Within DFT (PBEsol), TiAl3-type TaGa$_{3}$ (remark: doubtful) is found to have a Drude ħω_p (rms average over x, y and z) of 2.638 eV and an intraband plasma energy for polarisation parallel to the basal plane of 2.635 eV.
When PtSe2 (P-3m1) is measured, the plasma energy is 1.09 eV (in the basal plane, at 10 K, from infrared reflectivity, on a single crystal). Within PBE+D3(BJ), 1T-PtSe$_{2}$ (remark: doubtful) is found to have a Drude ħω_p (rms average over x, y and z) of 2.943 eV.
Within DFT (PBE), Li$_{3}$Cu [Pm$\bar{3}$m, #221] is found to have a Drude ħω_p (rms average over x, y and z) of 5.994 eV, an orientation-averaged ρλ product of 10.97 10⁻¹⁶ Ω m², a ν$_{VRH}$ of 0.304, a longitudinal sound speed in the polycrystalline material of 4.319 km s⁻¹, a polycrystalline shear wave velocity of 2.292 km s⁻¹ and an elastic Debye temperature θ$_{D}$ of 308.2 K.
Within DFT (PBE), MnFe2Pt [P3m1] is found to have a Drude ħω_p (rms average over x, y and z) of 4.571 eV, an intraband plasma energy for polarisation parallel to the basal plane of 5.019 eV, a Drude ħω_p (c-axis component) of 3.508 eV, an orientation-averaged ρλ product of 6.877 10⁻¹⁶ Ω m², a (ρλ)_ab of 5.575 10⁻¹⁶ Ω m² and a product of resistivity and electron mean free path along the c direction of 12.90 10⁻¹⁶ Ω m².
Within DFT (PBE), NbTaCr$_{2}$N$_{2}$ [P4mm, #99] (on the lattice of NbWCr2N2) is found to have a Drude ħω_p (rms average over x, y and z) of 5.741 eV, an intraband plasma energy for polarisation parallel to the basal plane of 6.847 eV, a Drude ħω_p (c-axis component) of 2.259 eV, an orientation-averaged ρλ product of 9.995 10⁻¹⁶ Ω m², a (ρλ)_ab of 7.182 10⁻¹⁶ Ω m² and a product of resistivity and electron mean free path along the c direction of 46.19 10⁻¹⁶ Ω m².
Within DFT (PBEsol), Ni2CuAl2 [I4/mmm] is found to have a Drude ħω_p (rms average over x, y and z) of 5.835 eV, an intraband plasma energy for polarisation parallel to the basal plane of 6.073 eV, a Drude ħω_p (c-axis component) of 5.329 eV, an orientation-averaged ρλ product of 9.186 10⁻¹⁶ Ω m², a (ρλ)_ab of 8.330 10⁻¹⁶ Ω m² and a product of resistivity and electron mean free path along the c direction of 11.56 10⁻¹⁶ Ω m².
LaPb$_{3}$ [Pm$\bar{3}$m, #221] was studied in DFT (PBEsol), where its Drude ħω_p (rms average over x, y and z) equals 6.599 eV, its orientation-averaged ρλ product equals 10.41 10⁻¹⁶ Ω m², its ν$_{VRH}$ equals 0.310, its longitudinal sound speed in the polycrystalline material equals 2.833 km s⁻¹, its polycrystalline shear wave velocity equals 1.486 km s⁻¹ and its elastic Debye temperature θ$_{D}$ equals 160.9 K.
Within DFT (PBEsol), rocksalt LaSb (remark: doubtful) is found to have a Drude ħω_p (rms average over x, y and z) of 1.726 eV and an orientation-averaged ρλ product of 88.03 10⁻¹⁶ Ω m².
body-centered cubic Sr was studied in DFT-LDA (remark: doubtful), where its Drude ħω_p (rms average over x, y and z) equals 2.728 eV.
InSb [P4/nmm, #129] was studied in PBE+D3(BJ), where its Drude ħω_p (rms average over x, y and z) equals 4.010 eV, its intraband plasma energy for polarisation parallel to the basal plane equals 4.355 eV and its (ρλ)_ab equals 22.88 10⁻¹⁶ Ω m².
As measured, unstrained PdCu3 (disordered fcc (A1), Fm-3m) has a Debye temperature of 323 K (calorimetric). Within DFT (PBEsol), Cu3Au-type PdCu$_{3}$ (on the lattice of AuCu3) is found to have a Drude ħω_p (rms average over x, y and z) of 6.814 eV, an orientation-averaged ρλ product of 8.189 10⁻¹⁶ Ω m², a ν$_{VRH}$ of 0.344, a longitudinal sound speed in the polycrystalline material of 4.550 km s⁻¹, a polycrystalline shear wave velocity of 2.219 km s⁻¹ and an elastic Debye temperature θ$_{D}$ of 317.1 K.
Within DFT (PBE), LaIn$_{3}$ [Pm$\bar{3}$m, #221] is found to have a Drude ħω_p (rms average over x, y and z) of 5.633 eV and an orientation-averaged ρλ product of 12.20 10⁻¹⁶ Ω m².
Within DFT (PBEsol), beta1-SiNi$_{3}$ is found to have a Drude ħω_p (rms average over x, y and z) of 1.833 eV and an orientation-averaged ρλ product of 24.53 10⁻¹⁶ Ω m².
BaPd$_{2}$P$_{2}$ [P4/mmm, #123] was studied in DFT (PBEsol), where its Drude ħω_p (rms average over x, y and z) equals 4.238 eV, its intraband plasma energy for polarisation parallel to the basal plane equals 4.734 eV, its Drude ħω_p (c-axis component) equals 3.011 eV, its orientation-averaged ρλ product equals 21.94 10⁻¹⁶ Ω m², its (ρλ)_ab equals 17.82 10⁻¹⁶ Ω m² and its product of resistivity and electron mean free path along the c direction equals 40.80 10⁻¹⁶ Ω m².
Within DFT (PBE), TiNiAl2 [P3m1] is found to have a Drude ħω_p (rms average over x, y and z) of 1.555 eV, an intraband plasma energy for polarisation parallel to the basal plane of 1.522 eV, an orientation-averaged ρλ product of 38.69 10⁻¹⁶ Ω m², a (ρλ)_ab of 41.77 10⁻¹⁶ Ω m² and a product of resistivity and electron mean free path along the c direction of 33.72 10⁻¹⁶ Ω m².
Experimentally, Ni (Fm-3m) has a plasma energy of 4.88 eV (Drude fit by eye to infrared optical constants) and a product of resistivity and mean free path of 18.3 10⁻¹⁶ Ω m² (film, 295 K, by Fuchs' model, Fuchs-Sondheimer fit of resistivity against thickness). Ni [Fm$\bar{3}$m, #225] (no spin) was studied in DFT (PBE), where its Drude ħω_p (rms average over x, y and z) equals 6.495 eV and its orientation-averaged ρλ product equals 2.962 10⁻¹⁶ Ω m².
Within PBE+D3(BJ), HfTe$_{2}$ [P$\bar{3}$m1, #164] (remark: doubtful) is found to have a Drude ħω_p (rms average over x, y and z) of 2.813 eV and a Drude ħω_p (c-axis component) of 1.808 eV.
SrAl4 [I4/mmm] was studied in DFT (PBEsol), where its Drude ħω_p (rms average over x, y and z) equals 4.403 eV, its intraband plasma energy for polarisation parallel to the basal plane equals 5.030 eV, its Drude ħω_p (c-axis component) equals 2.746 eV, its orientation-averaged ρλ product equals 20.39 10⁻¹⁶ Ω m², its (ρλ)_ab equals 16.20 10⁻¹⁶ Ω m² and its product of resistivity and electron mean free path along the c direction equals 42.32 10⁻¹⁶ Ω m².